DFT results

[DFT (PBE)] 2H-WSSe (space group P6₃mc), 2D sheet, 2-layer slab (remark: doubtful): electron affinity = 3.28 eV
[DFT-LDA] Si₃Ge₂Sn(112̄0) slab (space group P3m1), 4.0 Å film with H-terminated surfaces: electron affinity = 2.82 eV
[DFT-LDA] TiHf2S6, sheet: electron affinity = 5.80 eV
[revPBE] iron monosilicide (FeSi), film with its surfaces parallel to the (001) planes, about 9 Å thick, with palladium in place of the outermost iron (remark: doubtful): electron affinity = 4.32 eV
[PBE+D3(BJ)] 2H-tin disulfide, 2D sheet, 4-layer slab: electron affinity = 5.23 eV [lab value: SnS2 (P-3m1): electron affinity = 4.16 eV (single crystal, 300 K, slight surface contamination, possible band bending, XPS and IPES)]
[PBE+D3(BJ)] Al5P4As (space group I-4), (100) surface, 13.1 Å film: electron affinity = 4.67 eV
[r2SCAN meta-GGA] ZnCdO₂(110) slab (space group P4/mmm), thickness t = 6.8 Å: electron affinity = 4.39 eV
[r2SCAN meta-GGA] zirconia (ZrO₂), film with its surfaces parallel to the (010) planes, about 8 Å thick, with tungsten in place of the outermost zirconium: electron affinity = 3.97 eV
[HSE06@PBE] BiSbSe₂Te, point defect S_Se (next to 1 Bi and 2 Sb) in a sheet, 1 out of 8 (remark: doubtful): electron affinity = 4.37 eV
[optB88-vdW] arsenic telluride (As₂Te₃) (space group C2/m), 2D sheet, layer number N = 1: electron affinity = 4.09 eV
[DFT (PBEsol)] rutile (titanium dioxide), (100) face, thickness t = 13.8 Å: electron affinity = 5.45 eV [lab value: TiO2 (rutile, P42/mnm): electron affinity = 4 eV (single crystal, derived from Au barrier height, assuming effective mass 9 m0, Au Schottky barrier)]
[HSE06@PBE] portlandite (CaH₂O₂), 2D sheet, layer number N = 1: electron affinity = 0.99 eV
[DFT-LDA] beta-germanium nitride(0001) slab (space group P6₃/m), thickness t = 7.7 Å: electron affinity = 5.42 eV
[DFT (PBEsol)] Ge5Si2C (space group P3m1), (11-20) surface, 9.4 Å film: electron affinity = 4.59 eV
[r2SCAN meta-GGA] strontium gallium tantalate (Sr₂GaTaO₆) (space group I4/m), (100) face, thickness t = 11.1 Å: electron affinity = 2.33 eV
[DFT (PBEsol)] AlScGaN₃(110) slab (space group I4mm), thickness t = 6.5 Å: electron affinity = 2.69 eV
[HSE06@PBE] wurtzite aluminum antimonide(101̄0) slab, thickness t = 3.8 Å: electron affinity = 3.11 eV [lab value: AlSb (zincblende, F-43m): electron affinity = 3.6 eV (300 K)]
[HSE06@PBE] ferroelectric LiNbO3 (space group R3c), (11-20) surface, 7.7 Å film: electron affinity = 3.57 eV [lab value: LiNbO3 (R3c): electron affinity = 1.5 eV]
[r2SCAN meta-GGA] HfTiS₄ (space group C2/c), 2D sheet, 2-layer slab: electron affinity = 5.62 eV
[DFT-LDA] zinc silicon nitride (ZnSiN₂) (space group P3m1), (112̄0) face, thickness t = 9.1 Å: electron affinity = 4.02 eV
[DFT (PBE)] BaHfN₂(112̄0) slab (space group R3m), thickness t = 3.6 Å: electron affinity = 2.13 eV
[HSEsol] Nb2AsP (space group Pc), (010) surface, 14.3 Å film (remark: doubtful: the step to a band edge, which was taken from another method's bands, may not hold here): electron affinity = 3.94 eV
[DFT (PBE)] β-mercury sulfide(110) slab, thickness t = 10.4 Å: electron affinity = 5.08 eV
[HSE06 hybrid DFT] AlNbN₂Br₂ (space group Pm), 2D sheet, layer number N = 1: electron affinity = 4.10 eV
[HSEsol] Y₃C₂I(112̄0) slab (space group P3̄m1), thickness t = 7.5 Å: electron affinity = 2.12 eV
[DFT (PBEsol)] indium arsenide (InAs), film with its surfaces parallel to the (110) planes, about 9 Å thick, with antimony in place of the outermost arsenic: electron affinity = 3.85 eV
[DFT (PBE)] herzenbergite (tin monosulfide), (010) face, thickness t = 4.0 Å: electron affinity = 3.84 eV [lab value: SnS (Pnma): electron affinity = 3.65 eV (single crystal, 300 K, XPS and IPES)]
[SCAN] rock-salt tin selenide(001) slab, thickness t = 9.0 Å: electron affinity = 3.80 eV [lab value: SnSe (orthorhombic (GeS-type, Pnma)): electron affinity = 4.03 eV ((100) face, photoemission plus optical absorption)]
[HSE06@PBE] zinc-blende magnesium telluride(110) slab, thickness t = 11.5 Å: electron affinity = 3.06 eV
[DFT (PBE)] Mg₅SSe₃Te(100) slab (space group Imm2), thickness t = 8.6 Å: electron affinity = 3.44 eV
[DFT (PBEsol)] In₄GaP₂As₃(112̄0) slab (space group R3m), thickness t = 4.2 Å: electron affinity = 3.66 eV
[HSE06@PBE] norsethite BaMgC₂O₆(112̄0) slab (space group R3̄m), thickness t = 5.0 Å: electron affinity = 2.10 eV